Computed values

formula & space group & case & theory & remark & volume per atom [Å³/atom] & observed \\
\hline
SnHgZn$_2$S$_4$ & I-42m & - & GGA-PBEsol & - & 23.6 & - \\
PbSnZn$_2$Se$_4$ & R3m & - & LDA & - & 22.5 & - \\
C$_2$H$_8$Cl$_2$N$_4$O$_2$Zn & P-1 & - & rVV10 & - & 11.1 & - \\
Ni$_2$PSb$_2$Cl & P2$_1$ & - & r²SCAN & - & 18.1 & - \\
Mg2Au2Ga & Immm & +1% biaxial strain in the (010) plane & mBEEF & - & 18.6 & - \\
ZnLa$_2$MnO$_6$ & R-3 & - & MACE-MPA-0+D3(BJ) (machine-learned potential) & - & 12.0 & - \\
SmCo2P2 & I4/mmm & - & SevenNet-0 (machine-learned potential) & - & 14.5 & - \\
CrAs$_2$ & Pnn2 & at p = 2.5 GPa & GGA-PBEsol & - & 16.5 & - \\
Mg$_3$Cu$_2$Pb$_2$P$_4$ & P-3m1 & - & GGA-PBEsol & - & 19.1 & - \\
In3Al2Sb2As3 & Imm2 & - & r²SCAN & - & 28.6 & - \\
anti-Ruddlesden–Popper Ca4As2O & I4/mmm & - & MACE-MPA-0 (machine-learned potential) & - & 23.3 & - \\
In$_2$HgTe$_2$ & P2$_1$/m & - & r²SCAN & doubtful: this method may have relaxed the cell to another structure than the given one & 31.1 & - \\
Ca$_3$Zn$_2$Ga & P-3m1 & +1% equibiaxial strain in (10-10) & r²SCAN & - & 24.7 & - \\
Cu & Fm-3m & +1.5% uniaxial strain along [001] & GGA-PBEsol & - & 11.5 & unstrained Cu (Fm-3m): volume 11.81 Å³/atom (diffraction) \\
Au$_3$Cd & I4/mmm & - & PET-OMat-S (machine-learned potential) & - & 18.6 & Au3Cd (P4/mmm): volume 17.46 Å³/atom (diffraction) \\
V2WFe3Co6 & R3m & - & GGA-PBE & - & 11.4 & - \\
Cd$_3$Mg$_2$Se$_4$Te & R3m & - & HSE & - & 29.2 & - \\
Mg$_4$Sn$_3$GeAs$_8$ & P1 & - & r²SCAN & - & 26.9 & - \\
NdSBr & P4/nmm & - & GGA-PBEsol & - & 23.6 & NdSBr (P21/c): volume 27.81 Å³/atom (diffraction) \\
USn & P6$_3$/mmc & - & r²SCAN & doubtful: it relaxed to a cell whose proportions differ from the given one's by over 8% & 31.3 & - \\
BiPTe$_2$S$_4$ & P1 & at p = 8 GPa & GGA-PBEsol & - & 20.7 & - \\
AuNa3Te2 & I4132 & - & HSE & - & 30.9 & - \\
Al2SSeTe & Cm & - & HSE & - & 26.8 & - \\
CsScMnBr$_6$ & P312 & - & HSE & - & 38.5 & - \\